| formula | symmetry | system | functional | remark | result | observed |
|---|---|---|---|---|---|---|
| orthorhombic CrPdAs | Pnma | - | r²SCAN+rVV10 | - | net magnetization 1.05 Bohr magnetons per atom | - |
| tetragonal Nb<sub>5</sub>Pd<sub>2</sub> | I4/mmm | - | PET-OMat-S (machine-learned potential) | - | ΔE<sub>f</sub> -0.18 eV/atom | - |
| Hf3Rh2NiGa3 | P31m | neutral Rh vacancy, 27-atom cell, from the pure elements | DFT-HSE06 | doubtful: it includes the strain energy of another functional's geometry | energy of formation 3.03 eV | - |
| TaNbW2 | Fm-3m | - | r²SCAN+SOC | - | N(E) within ~0.2 eV of E<sub>F</sub> 0.710 states/eV per atom; mean Fermi velocity ⟨v<sub>F</sub>⟩ 6.647 10⁵ m/s | - |
| tetragonal Zr<sub>5</sub>Ru<sub>4</sub>Cu (110) | P4/mmm | 6.8 Å thick film | MACE-MPA-0 (machine-learned potential) | - | E<sub>surf</sub> 1.75 J/m² | - |
| tetragonal Sc<sub>4</sub>Au<sub>3</sub>Cu | P4/mmm | - | DFT-r2SCAN | - | theoretical E<sub>g</sub> 0.00 eV | - |
| Y2PtAg | P4/mmm | (110) surface, 9.9 Å film | DFT-HSE06 | - | E<sub>vac</sub> − E<sub>F</sub> 3.13 eV | - |
| trigonal W<sub>2</sub>S<sub>2</sub>SeTe | P3m1 | Bi<sub>Te</sub> (site 2 of 2), 1 in every 6 substituted | DFT-r2SCAN | doubtful: it includes the strain energy of another functional's geometry | ΔE<sub>sub</sub> 1.21 eV | - |
| orthorhombic Sb<sub>2</sub>Te<sub>3</sub> | Fdd2 | Cd<sub>Sb</sub>, 1 in every 12 substituted | DFT-HSE06 | - | theoretical largest eigenvalue gap in the neighborhood of the Fermi level 0.651 eV; theoretical gap between the highest occupied and lowest unoccupied levels 0.000 eV | undoped Sb2Te3 (phase not stated): band gap = 0.3 eV (thermal gap, slowly crystallized samples; zero gap also reported) |
| monoclinic Zn<sub>2</sub>Ge<sub>2</sub>SbP<sub>3</sub> | C2 | - | DFT-PBEsol | - | hole effective mass m<sub>h</sub>* harmonically averaged over directions 0.154 m_e; polycrystalline shear modulus in the Voigt-Reuss-Hill approximation 43.59 GPa; Hill-averaged Young's modulus 109.1 GPa; ω<sub>max</sub>(Γ) of the simulation cell 366.1 cm-1; E<sub>mix</sub> (ref. ZnGeP<sub>2</sub> and ZnGeSb<sub>2</sub>, both I-42d) 35.03 meV atom⁻¹; Voigt-Reuss-Hill Poisson ratio ν<sub>VRH</sub> 0.251 | - |
| orthorhombic Mo<sub>3</sub>B<sub>4</sub> | Immm | - | DFT-r2SCAN | - | a 3.071 Å; unit cell dimension b 3.149 Å; length of lattice vector c 13.90 Å; volumetric mass density 8.179 g/cm³; mean nearest-neighbour distance 2.026 Å; average nearest-neighbor distance around B (CN = 2) 1.818 Å | - |
| monoclinic CsPdBr<sub>3</sub> (010) | C2/m | 5.4 Å thick film | HSE12+SOC | - | valence band maximum below the vacuum level 7.46 eV | - |
| La2Rh4AgSn3 | C222 | Sb substituting for Sn (8-fold site), 1 in 9 | rev-vdW-DF2 | doubtful: it includes the strain energy of another functional's geometry | ΔE<sub>sub</sub> -0.21 eV | - |
| tetragonal CsRbBr<sub>2</sub>F<sub>2</sub> (100) | I4mm | 6.2 Å thick film | r²SCAN+D3(BJ) | - | valence band maximum below the vacuum level 4.64 eV | - |
| tetragonal ZrTa<sub>4</sub>C<sub>5</sub> (001) | I4/mmm | 11.2 Å thick film | optPBE-vdW | - | N(E) within ~0.2 eV of E<sub>F</sub> 0.529 states/eV per atom | - |
| Cs2TcBr6 | Fm-3m | - | r²SCAN+SOC | - | N(E) within ~0.2 eV of E<sub>F</sub> 1.322 states/eV per atom | - |
| Ti2NbMo3N6 | R3 | - | DFT-r2SCAN | - | N(E) within ~0.4 eV of E<sub>F</sub> 0.344 states/eV per atom | - |
| La6SeSO6 | R3, rhombohedral | - | DFT-PBEsol | - | average volume per atom 20.8 A^3/atom | - |
| orthorhombic Lu<sub>2</sub>ScHfN<sub>4</sub> | Cmmm | - | DFT-PBEsol | - | average volume per atom 12.1 A^3/atom | - |
| triclinic CuWO<sub>4</sub> | - | Fe<sub>Cu</sub>, 1 in every 4 substituted | DFT-HSE06 | not the ground state; doubtful | theoretical largest eigenvalue gap in the neighborhood of the Fermi level 1.171 eV | undoped CuWO4 (triclinic, wolframite-related, P-1): band gap = 2.3 eV (300 K, optical absorption) |
| CaMg5As4 | P-3m1 | (11-20) surface, 4.3 Å film | HISS | - | theoretical E<sub>g</sub> 2.04 eV | - |
| orthorhombic IrIn<sub>2</sub>O<sub>6</sub> (001) | Pnnm | 13.1 Å thick film | optB88-vdW | - | N(E) within ~0.2 eV of E<sub>F</sub> 0.541 states/eV per atom | - |
| Mg6CuZn | I4/mmm | - | DFT-PBEsol | - | ΔE<sub>f</sub> -0.02 eV/atom | - |
| rhombohedral Ba<sub>2</sub>BiTaO<sub>6</sub> | R-3 | Se<sub>Ta</sub>, 1 in every 4 substituted | DFT-HSE06 | - | theoretical largest eigenvalue gap in the neighborhood of the Fermi level 2.667 eV; theoretical gap between the highest occupied and lowest unoccupied levels 0.000 eV | Ba2BiTaO6 (R-3): band gap = 3.2 eV (film, 40 nm, optical absorption) |